First-principles data

At the rev-vdW-DF2 level, Ge2As2Te5 (space group P3m1) (remark: without spin-orbit coupling) shows a calculated energy band gap of 0.07 eV.

According to r2SCANh, CdGaAlSiAs4 (space group Pc) has a calculated energy band gap of 1.94 eV.

At the HSE06 level, Al6WO12 (space group R-3) shows a calculated energy band gap of 4.61 eV.

According to r2SCAN, Pb4Hf3TiO12 (space group Pc) has a calculated energy band gap of 3.19 eV.

According to HSE06, InS (space group Pbca) has a calculated energy band gap of 2.65 eV. Measurements on InS (orthorhombic, Pnnm) find a band gap of 2.11 eV (single crystal, 10 K, optical absorption).

At the r2SCANh level, Zn10Si9As4P12Te4 (space group I-4) shows a calculated energy band gap of 1.94 eV.

According to HSE06, K7GeO4(PO4) (space group P21) has a calculated energy band gap of 4.65 eV.

At the HSE06 level, Ba2AgAs (space group Fm-3m) shows a calculated energy band gap of 0.49 eV.